Simulation summary

Task: estimate the HISS result for the (11-20) ZrFeSb surface in P63mc, no. 186 (10.8 Å thin film).
Answer: computed band-gap energy 0.0 eV

Task: estimate the DFT-LDA result for the (110) Ba3In2Ge4 surface in C2/m, no. 12 (8.4 Å thin film).
Answer: computed band-gap energy 0.0 eV

Task: estimate the PBE0 result for CaZnSi2N4 in I-4, no. 82.
Answer: computed band-gap energy 4.8 eV

Q: What does HISS give for a (100) film of HfPtPd2 (~10 Å thick ({110} of the parent tetragonal lattice), outermost Pd replaced by Ni)?
A: The computed band-gap energy is 0.0 eV.

Task: estimate the HSE result for the (010) CaAgSb surface in Pnma, no. 62 (9.1 Å thin film) (remark: doubtful: the k-points may have missed a band edge, or a crossing of bands).
Answer: computed band-gap energy 0.9 eV

Q: What does HLE17 give for TlAt in Fm-3m?
A: The computed band-gap energy is 2.8 eV.

Task: estimate the HSE result for Sn2SeSO10 in C2, no. 5.
Answer: computed band-gap energy 4.3 eV

Task: estimate the r2SCAN+D3(BJ)-ATM result for a sheet of Li2HfCl6 in R-3 (3 layers).
Answer: computed band-gap energy 4.7 eV

Q: What does HISS+SOC give for the (010) Hg3S2Se surface in Cmc21, no. 36 (10.9 Å thin film)?
A: The computed band-gap energy is 1.6 eV.

Task: estimate the HISS result for the (101) surface of Zr4GeSi in P4/mcc (8.3 Å film).
Answer: computed band-gap energy 0.0 eV

Q: What does HISS+SOC give for the (001) MgGaAs surface in C2, no. 5 (22.5 Å thin film) (remark: doubtful: the cells may differ in a second way, such as a distortion that only some of them made, so their differences needn't come from the stated change)?
A: The computed band-gap energy is 0.8 eV.

Q: What does rVV10 give for SrBiO3 in R-3?
A: The computed band-gap energy is 0.8 eV.

Q: What does HSEsol give for a sheet of ordered W0.5Mo0.5S2 in Cmm2, no. 35 (thickness of 3 layers)?
A: The computed band-gap energy is 1.6 eV.
Measurements on W0.5Mo0.5S2 (alloy, P63/mmc) find a band gap of 2.2 eV (1 layer, 300 K, scanning tunnelling spectroscopy).

Task: estimate the HSE result for the (100) surface of Co2WSi2 in I4/mmm (5.3 Å film).
Answer: computed band-gap energy 0.0 eV

Q: What does HSE give for a (110) film of MgTiZn2 (thickness t ≈ 9 Å)?
A: The computed band-gap energy is 0.0 eV.

Task: estimate the GGA-PBEsol result for the (11-20) δ-Pd2Al3 surface (4.2 Å thin film).
Answer: computed band-gap energy 0.0 eV

Task: estimate the GGA-PBEsol result for VGaO3 in Cmcm (remark: not the ground state).
Answer: computed band-gap energy 0.0 eV

Q: What does GGA-PBEsol give for NbPtCu2Ni2 in Imm2, no. 44?
A: The computed band-gap energy is 0.0 eV.

Q: What does HISS give for CoPt3Se8 in R-3m, no. 166?
A: The computed band-gap energy is 0.0 eV.

Q: What does vdW-DF2 give for the (11-20) ordered Mg0.5Cd0.25Hg0.25Te surface in P3m1, no. 156 (4.6 Å thin film)?
A: The computed band-gap energy is 2.4 eV.

Q: What does r²SCAN give for a (10-10) film of Pd6InBi2 (film thickness ~13 Å, plane indexed on the ordered lattice, Zn replacing the outermost Pd atoms)?
A: The computed band-gap energy is 0.0 eV.

Task: estimate the r²SCAN result for BaCaCdAsBi in Cmc21, no. 36.
Answer: computed band-gap energy 0.6 eV

Task: estimate the HSE result for Ta4WCr in P4/mmm, no. 123.
Answer: computed band-gap energy 0.0 eV

Q: What does HSE03 give for the (010) surface of Ir7Rh3 in C2/m (7.6 Å film)?
A: The computed band-gap energy is 0.0 eV.

Task: estimate the GW (G0W0@PBE) result for Al2GaB3N6 in P31m, no. 157.
Answer: computed band-gap energy 5.4 eV

Task: estimate the GW (G0W0@PBEsol) result for the (110) KCuH2 surface in C2/m, no. 12 (4.2 Å thin film).
Answer: computed band-gap energy 4.1 eV

Q: What does DFT-LDA give for RhPt2 in I41/amd, no. 141?
A: The computed band-gap energy is 0.0 eV.

Q: What does optB88-vdW give for a (110) film of BaZn (thickness of about 11 Å, with substitution of the outermost Ba by Ca)?
A: The computed band-gap energy is 0.0 eV.

Task: estimate the OFR2 result for the (100) surface of NiAgZn4 in C2/m (8.6 Å film).
Answer: computed band-gap energy 0.0 eV

Task: estimate the HSE result for the (111) Rh3Ga surface in Pm-3m, no. 221 (13.1 Å thin film).
Answer: computed band-gap energy 0.0 eV

Q: What does HSE give for the (10-10) surface of Ba2SrS3 in P-3m1 (11.4 Å film)?
A: The computed band-gap energy is 2.1 eV.

Task: estimate the HSE result for a (110) film of ScAuZnAl (thickness of about 9 Å, with substitution of the outermost Zn by Hg).
Answer: computed band-gap energy 0.0 eV